First-principles data

Q: What does r2SCAN give for Hf replacing In (HfIn) in AgInSiSe₄ in I4̄, tetragonal (1 in 5)?
A: The cell length a is 5.801 Å, the cell parameter along the c axis is 10.88 Å, the mean dopant-site bond length (CN = 4) is 2.566 Å and the ΔV_atom/V_atom is 0.350 %.

Q: What does r2SCAN+D3(BJ) give for Pb substituting for Sb in SbSe2 in C2/m (1 in 12)?
A: The cell length a is 11.28 Å, the b-axis lattice constant is 4.022 Å, the cell parameter along the c axis is 7.929 Å, the mean dopant-site bond length (CN = 5) is 3.007 Å and the ΔV_atom/V_atom is 0.048 %.

Task: estimate the r2SCAN result for Hf substituting for Zr in ZrTa3C4 in Pmmm (1 in 4).
Answer: cell length a 3.187 Å, b-axis lattice constant 4.512 Å, cell parameter along the c axis 6.396 Å, mean dopant-site bond length (CN = 6) 2.268 Å and ΔV_atom/V_atom -0.269 %

Q: What does r2SCAN give for Al substituting for Sn in CrRu2Sn in R-3m (1 in 8)?
A: The cell length a is 4.359 Å, the cell parameter along the c axis is 10.66 Å, the mean dopant-site bond length (CN = 8) is 2.611 Å and the ΔV_atom/V_atom is -1.308 %.

Q: What does r2SCAN give for Pd8InSn2 in Immm?
A: The cell length a is 4.133 Å, the b-axis lattice constant is 7.331 Å, the cell parameter along the c axis is 12.20 Å, the crystallographic density Dx is 10.82 g/cm^3, the average distance from each atom to its closest neighbor is 2.716 Å and the closest atom–atom distance is 2.681 Å.

Q: What does r2SCAN give for ScPd₆Ga₂ in C2/m, monoclinic?
A: The cell length a is 9.136 Å, the b-axis lattice constant is 4.540 Å, the cell parameter along the c axis is 7.921 Å, the crystallographic density Dx is 9.915 g/cm^3, the average distance from each atom to its closest neighbor is 2.545 Å and the conventional unit-cell parameter β is 123.0 deg.

Q: What does r2SCAN give for HfIrAl2 in Cmcm?
A: The cell length a is 4.139 Å, the b-axis lattice constant is 9.583 Å and the cell parameter along the c axis is 6.767 Å.

Q: What does r2SCAN+D3(BJ) give for Se replacing Te (SeTe) (next to 3 Bi and 3 Sb) in BiSb₃Te₃ in C2/m, monoclinic (1 in 18)?
A: The cell length a is 7.496 Å, the b-axis lattice constant is 4.327 Å, the cell parameter along the c axis is 28.29 Å, the mean dopant-site bond length (CN = 6) is 3.117 Å and the ΔV_atom/V_atom is -0.608 %.

Task: estimate the r2SCAN+D3(BJ) result for Hg replacing Ag (HgAg) in AgC₄N₃ in Ima2, orthorhombic (1 in 4).
Answer: cell length a 7.827 Å, cell parameter along the c axis 6.365 Å, mean dopant-site bond length (CN = 3) 2.559 Å and ΔV_atom/V_atom 3.673 %

Task: estimate the r2SCAN result for Cd substituting for Ti in a sheet of TiZrTaSe6 (1 in 4).
Answer: cell length a 6.370 Å, vertical height h between the lowest and highest atoms 3.253 Å, mean dopant-site bond length (CN = 6) 2.798 Å and per-atom area change ΔA/A0 2.782 %

Task: estimate the r2SCAN result for Pd substituting for Ni (site 3 of 3) in MoNi5 in Cmmm (1 in 30).
Answer: cell length a 3.573 Å, b-axis lattice constant 10.61 Å, cell parameter along the c axis 3.590 Å, mean dopant-site bond length (CN = 12) 2.569 Å and ΔV_atom/V_atom 1.206 %

Task: estimate the r2SCAN result for ordered In₀.₇₅Al₀.₂₅As in Pm, monoclinic.
Answer: cell length a 8.525 Å, b-axis lattice constant 4.258 Å and cell parameter along the c axis 11.89 Å

Q: What does r2SCAN+rVV10 give for β-GaS in P6₃/mmc, hexagonal?
A: The cell length a is 3.581 Å and the cell parameter along the c axis is 15.51 Å.
When GaS (P63/mmc) is measured, a = 3.59, c = 15.49 Å (hexagonal, layered).

Task: estimate the r2SCAN result for Mo substituting for Ta in L12 TaCo3 in Pm-3m (1 in 8).
Answer: cell length a 3.594 Å, mean dopant-site bond length (CN = 12) 2.513 Å and ΔV_atom/V_atom -0.512 %

Task: estimate the rVV10 result for Ga replacing Sn (GaSn) (next to 2 S and 4 Se) in Ti₂Sn₃S₄Se₆ in P1, triclinic (1 in 6).
Answer: cell length a 3.686 Å, b-axis lattice constant 8.912 Å, cell parameter along the c axis 11.50 Å, mean dopant-site bond length (CN = 6) 2.673 Å and ΔV_atom/V_atom -1.624 %

Q: What does r2SCAN give for Mo replacing Ti (MoTi) in Ti₂GaC MAX phase (1 in 16)?
A: The cell length a is 3.067 Å, the cell parameter along the c axis is 13.30 Å, the mean dopant-site bond length (CN = 3) is 2.101 Å and the ΔV_atom/V_atom is -0.498 %.

Q: What does r2SCAN give for YWN3 in R3c?
A: The cell length a is 5.544 Å and the cell parameter along the c axis is 13.77 Å.

Q: What does PBEsol give for a film with its surfaces parallel to the (110) planes of Hf₂ZnIn (about 8 Å thick)?
A: The cell length a is 4.271 Å, the b-axis lattice constant is 8.319 Å, the average distance from each atom to its closest neighbor is 2.874 Å and the vertical height h between the lowest and highest atoms is 6.759 Å.

Task: estimate the r2SCAN result for Ga substituting for Si (site 1 of 2) in Ge3Si2C in P3m1 (1 in 18).
Answer: cell length a 3.711 Å, cell parameter along the c axis 9.210 Å, mean dopant-site bond length (CN = 4) 2.332 Å and ΔV_atom/V_atom 0.036 %

Task: estimate the PBEsol result for UPt₂Sn in P6₃/mmc, hexagonal.
Answer: cell length a 4.129 Å, cell parameter along the c axis 11.43 Å, crystallographic density Dx 14.70 g/cm^3, average distance from each atom to its closest neighbor 2.771 Å and closest atom–atom distance 2.763 Å

Q: What does PBEsol give for Ag2CuTaTe4 in P-42m?
A: The cell length a is 6.256 Å, the cell parameter along the c axis is 5.947 Å, the crystallographic density Dx is 6.926 g/cm^3, the average distance from each atom to its closest neighbor is 2.611 Å and the average distance d_avg from Ag to the 4 nearest atoms is 2.729 Å.

Q: What does HSE06 give for Mg replacing Li (MgLi) in LiMnO₂ in Fddd, orthorhombic (1 in 8)?
A: The cell length a is 8.096 Å, the b-axis lattice constant is 8.048 Å, the cell parameter along the c axis is 9.176 Å, the mean dopant-site bond length (CN = 6) is 2.090 Å and the ΔV_atom/V_atom is 1.500 %.

Q: What does r2SCAN give for Ge replacing Ag (GeAg) in chalcopyrite AgGaS₂ (1 in 8)?
A: The cell length a is 5.857 Å, the cell parameter along the c axis is 10.16 Å, the mean dopant-site bond length (CN = 4) is 2.611 Å and the ΔV_atom/V_atom is 1.358 %.

Q: What does r2SCAN give for BaPd₄B in Pnma, orthorhombic?
A: The cell length a is 6.141 Å, the b-axis lattice constant is 5.640 Å and the cell parameter along the c axis is 12.06 Å.

Task: estimate the r2SCAN result for YAuSi in P31m.
Answer: cell length a 7.000 Å and cell parameter along the c axis 4.158 Å

Q: What does r2SCAN give for ordered GaP₀.₂₅As₀.₅Sb₀.₂₅ in Pm, monoclinic?
A: The cell length a is 7.020 Å, the b-axis lattice constant is 4.050 Å and the cell parameter along the c axis is 7.026 Å.

Q: What does r2SCAN give for O replacing F (OF) (5-fold site) in Fr₂CuF₅ in P4/mmm, tetragonal (10% O) (remark: doubtful: the cells may differ in a second way, such as a distortion that only some of them made, so their differences needn't come from the stated change)?
A: The cell length a is 6.514 Å, the cell parameter along the c axis is 4.271 Å, the avg. dopant–NN distance is 1.743 Å and the ΔV_atom/V_atom is 0.551 %.

Q: What does r2SCAN give for CuGa₂Te₄ in I4̄2m, tetragonal?
A: The cell length a is 5.751 Å, the cell parameter along the c axis is 12.46 Å, the crystallographic density Dx is 5.748 g/cm^3, the average distance from each atom to its closest neighbor is 2.593 Å and the closest atom–atom distance is 2.580 Å.

Q: What does PBEsol give for rutile-type IrO₂?
A: The cell length a is 4.472 Å and the cell parameter along the c axis is 3.153 Å.
Experimentally, it has a = 4.517, c = 3.159 Å (powder, from Ir-Ir distances fitted to Ir L3-edge EXAFS).

Task: estimate the r2SCAN result for Zr3CAs in Cmcm.
Answer: cell length a 3.519 Å, b-axis lattice constant 11.19 Å and cell parameter along the c axis 8.779 Å

Task: estimate the r2SCAN result for SrNi₄Cu₈ in I4/mmm, tetragonal.
Answer: cell length a 8.430 Å and cell parameter along the c axis 4.719 Å

Task: estimate the r2SCAN result for MnZnCr₄S₈ in F4̄3m, cubic.
Answer: cell length a 10.04 Å